Simulation summary

Compound; Symmetry; System; measured; Theory; Remark; Result
rutile SnO2; P42/mnm; +1.5% equibiaxial strain in (001); -; DFT (LDA); -; lowest zone-centre optic mode frequency (negative when imaginary) 120.1 cm-1
Y2Sc4GaN7; R3m; -; -; PET-OMat-S (machine-learned potential); -; "modulus of rigidity (Hill average) 96.34 GPa; Hill-averaged Young's modulus 245.3 GPa; elastic stiffness coefficient c11 340.9 GPa; elastic stiffness coefficient c12 118.8 GPa; elastic stiffness coefficient c13 82.84 GPa; elastic stiffness coefficient c33 370.2 GPa"
hawleyite (CdS); -; -; volume 24.81 Å³/atom (diffraction); DFT (PBE); -; mean atomic volume 26.1 Å3/atom
C6 Ta4 Ti1 W1; C2/m; -1.2% equibiaxial strain in (100); -; DFT (PBE); -; "density of electronic states g(E) within roughly 0.4 eV on either side of the Fermi level 0.330 states/eV per atom; strain energy per atom 6.085 meV per atom; mean biaxial stress (tension positive) -7.489 GPa"
Ge1 O8 Si1 Zr2; I-4; -3% biaxial strain parallel to (001), zero out-of-plane strain; -; CHGNet 0.3.0 (machine-learned potential); -; "strain energy per atom 32.62 meV per atom; mean biaxial stress (tension positive) -17.85 GPa"
Al3 Nb2 Zr3; P63/mcm; -; -; DFT (PBE); doubtful: it includes the strain energy of another functional's geometry; formation enthalpy -0.37 eV atom⁻¹
Zr2InC MAX phase; -; -1.5% equibiaxial strain in (0001); -; DFT (r2SCAN); -; mean atomic volume 18.0 Å3/atom
NaLiP2F12; R-3m; on the lattice of NaLiSb2F12; -; GLLB-SC; -; calculated band gap 12.54 eV
Ba1 Hg2 P2; I4/mmm; -; -; PW91; -; density of electronic states g(E) within roughly 0.2 eV on either side of the Fermi level 0.347 states/eV per atom
TlNa2AgO2; I4mm; -; -; HSE06@PBE; -; calculated band gap 0.96 eV
Co1 Ge4 K3; Pmmn; -; -; DFT (PBE); -; mean atomic volume 29.8 Å3/atom
Cd6S5Se; P3m1; -; -; PET-MAD-S 1.6+D3(BJ) (machine-learned potential); -; lowest zone-centre optic mode frequency (negative when imaginary) 21.87 cm-1
Cu1 K5 Sb2; R-3m; -; -; DFT (PBEsol); -; electron effective mass 0.19 mₑ
Bi1 Sb1 Se2 Te1; R3m; +1% axial strain in the [1-100] direction; -; PET-OMAD-S+D3(BJ) (machine-learned potential); -; "strain energy per atom 0.502 meV per atom; uniaxial stress (+ tensile, − compressive) 0.581 GPa"
hexagonal NbB2; -; -; -; PET-OMat-S (machine-learned potential); -; compression modulus 263 GPa
Al2 Ga1 O6 Sc1; R3; -; -; DFT (PBE); -; calculated band gap 4.51 eV
Au3 Cu3 In2; Amm2; -; -; DFT (r2SCAN); -; formation enthalpy -0.06 eV atom⁻¹
Ge1 O3 Ti1; R-3; -2% equibiaxial strain in (0001); -; rev-vdW-DF2; -; "unit-cell parameter a 4.910 angstrom; mass density 4.050 g cm⁻³; avg. NN distance rNN 1.911 angstrom; distance from oxygen to the closest atom in its first coordination shell 1.899 angstrom; longest center-to-vertex distance in the O coordination polyhedron 2.010 angstrom"
S3 Se1 Sn2; -; freestanding sheet, under an in-plane biaxial strain of +0.75%; -; PET-OMat-S (machine-learned potential); -; lowest zone-centre optic mode frequency (negative when imaginary) 63.67 cm-1
W4S5Se3; Pm; -0.5% biaxial strain in the (001) plane; -; PET-OMAD-S+D3(BJ) (machine-learned potential); -; mean atomic volume 17.3 Å3/atom
Hf1 O8 Si2 Sn1; I-4m2; -; -; DFT (PBEsol); -; calculated band gap 2.57 eV
PdSn4; Ccce; -; -; rev-vdW-DF2; -; density of electronic states g(E) within roughly 0.2 eV on either side of the Fermi level 0.332 states/eV per atom
B1 Dy1 Ni4; P6/mmm; -; a = 4.986, c = 6.95 Å (298 K); DFT (PBE); -; "unit-cell parameter a 4.962 angstrom; c lattice constant 6.944 angstrom"
Ba1 Nb1 Sb2; I4/mmm; -; -; SevenNet-l3i5 (machine-learned potential); -; mean atomic volume 30.9 Å3/atom